Within DFT (r2SCAN), Hg2O [Pn-3m, No. 224] is found to have a theoretical density of 9.871 g cm⁻³, an average distance from each atom to its closest neighbor of 2.250 angstrom, an a-axis length of 5.197 angstrom and an avg. NN distance at the Hg site (2 neighbors) of 2.250 angstrom.
As measured, unstrained Li2O (CaF2 type, Fm-3m) has a density of 2.013 g/cm³. Within DFT (PBEsol), antifluorite Li2O (biaxial ε_∥ = +3.6%, (110) plane) is found to have a theoretical density of 1.947 g cm⁻³, an average distance from each atom to its closest neighbor of 1.989 angstrom, a smallest first-neighbour distance of oxygen of 1.989 angstrom, a longest O–X distance (X = first-shell neighbor) of 2.058 angstrom and an ε_⊥ (normal to the (110) plane) of -1.486 %.
Experiment gives ZrSiO4 (zircon, I41/amd) a density of 4.68 g/cm³ (theoretical density). ZrSiO4 [P21/c, No. 14] was studied in DFT (r2SCAN), where its theoretical density equals 5.050 g cm⁻³, its average distance from each atom to its closest neighbor equals 1.821 angstrom, its a-axis length equals 5.299 angstrom, its lattice parameter b equals 4.580 angstrom, its lattice constant c equals 5.280 angstrom and its angle β between the conventional lattice vectors a and c equals 109.8 deg.
In the lab, Cu2Sb (P4/nmm) shows a density of 8.339 g/cm³ and a = 4.001, c = 6.104 Å (diffraction). cuprostibite (Cu2Sb) was studied in DFT (r2SCAN), where its theoretical density equals 8.519 g cm⁻³, its average distance from each atom to its closest neighbor equals 2.594 angstrom, its a-axis length equals 4.001 angstrom, its lattice constant c equals 6.061 angstrom and its Cu-site bond distance averaged over the first neighbor shell equals 2.697 angstrom.
NbZrBa2O6 [P4/mmm, No. 123] was studied in DFT (PBEsol), where its theoretical density equals 6.554 g cm⁻³, its average distance from each atom to its closest neighbor equals 2.213 angstrom, its a-axis length equals 5.835 angstrom, its lattice constant c equals 4.129 angstrom and its avg. NN distance at the Nb site (5 neighbors) equals 2.029 angstrom.
In experiments on unstrained CdS (cubic, F-43m), the density is 4.82 g/cm³. zincblende CdS (biaxial ε_∥ = +3%, (001) plane) was studied in DFT (PBE), where its theoretical density equals 4.543 g cm⁻³, its average distance from each atom to its closest neighbor equals 2.582 angstrom, its smallest first-neighbour distance of sulfur equals 2.582 angstrom, its longest S–X distance (X = first-shell neighbor) equals 2.582 angstrom and its ε_⊥ (normal to the (001) plane) equals -4.361 %.
Within DFT-LDA, NaCl-type ScSb (-2% uniaxial strain parallel to [001]) is found to have a theoretical density of 5.907 g cm⁻³, an average distance from each atom to its closest neighbor of 2.819 angstrom, a smallest first-neighbour distance of antimony of 2.819 angstrom, a longest Sb–X distance (X = first-shell neighbor) of 2.883 angstrom and an average Poisson strain of 0.233 %.
AlInPt5 [P4/mmm, No. 123] was studied in DFT (PBE), where its theoretical density equals 15.89 g cm⁻³, its average distance from each atom to its closest neighbor equals 2.615 angstrom, its a-axis length equals 4.022 angstrom, its lattice constant c equals 7.219 angstrom and its avg. NN distance at the Al site (8 neighbors) equals 2.524 angstrom.
ordered Ga0.4Al0.6Sb0.8As0.2 [R3m, No. 160] was studied in DFT (PBE), where its theoretical density equals 4.487 g cm⁻³, its average distance from each atom to its closest neighbor equals 2.631 angstrom, its a-axis length equals 4.346 angstrom, its lattice constant c equals 53.09 angstrom and its avg. NN distance at the Sb site (4 neighbors) equals 2.680 angstrom.
Ag2MgC2O6 [R-3] was studied in DFT (PBEsol), where its theoretical density equals 4.985 g cm⁻³, its average distance from each atom to its closest neighbor equals 1.559 angstrom, its a-axis length equals 4.952 angstrom, its lattice constant c equals 16.95 angstrom and its avg. NN distance at the Ag site (6 neighbors) equals 2.523 angstrom.
GaCuC2O6 [R-3, No. 148] was studied in DFT (PBE), where its theoretical density equals 4.244 g cm⁻³, its average distance from each atom to its closest neighbor equals 1.470 angstrom, its a-axis length equals 4.690 angstrom, its lattice constant c equals 15.61 angstrom and its avg. NN distance at the Ga site (6 neighbors) equals 2.019 angstrom.
ordered PbZr0.5Ti0.5O3 [I4mm, No. 107] (at 5 GPa) was studied in DFT (PBE), where its theoretical density equals 8.085 g cm⁻³, its average distance from each atom to its closest neighbor equals 2.062 angstrom and its minimum nearest-neighbour distance for Pb equals 2.575 angstrom.
Within DFT (PBEsol), Sr2HfTiO6 [P4/mmm] (P4/mmm order with 33% unlike pairs) is found to have a theoretical density of 6.437 g cm⁻³ and an average distance from each atom to its closest neighbor of 2.130 angstrom.
Within DFT (PBE), ordered CoCuIn0.5Al0.5 [P-6m2, No. 187] is found to have a theoretical density of 7.933 g cm⁻³, an average distance from each atom to its closest neighbor of 2.440 angstrom, an a-axis length of 4.248 angstrom, a lattice constant c of 5.179 angstrom and an avg. NN distance at the Al site (11 neighbors) of 2.631 angstrom.
Within DFT (PBEsol), InBAl2Sb4 [Pmm2] is found to have a theoretical density of 5.087 g cm⁻³, an average distance from each atom to its closest neighbor of 2.499 angstrom, an a-axis length of 4.205 angstrom, a lattice parameter b of 8.550 angstrom, a lattice constant c of 6.053 angstrom and an avg. NN distance at the B site (4 neighbors) of 2.359 angstrom.
When Sn4Mn6YGe2 (P6/mmm) is measured, a = 5.399, c = 8.68 Å (295 K, powder XRD). Sn4Mn6YGe2 [P6/mmm, No. 191] was studied in DFT (PBE), where its theoretical density equals 8.029 g cm⁻³, its average distance from each atom to its closest neighbor equals 2.652 angstrom, its a-axis length equals 5.344 angstrom, its lattice constant c equals 8.687 angstrom and its avg. NN distance at the Y site (20 neighbors) equals 3.228 angstrom.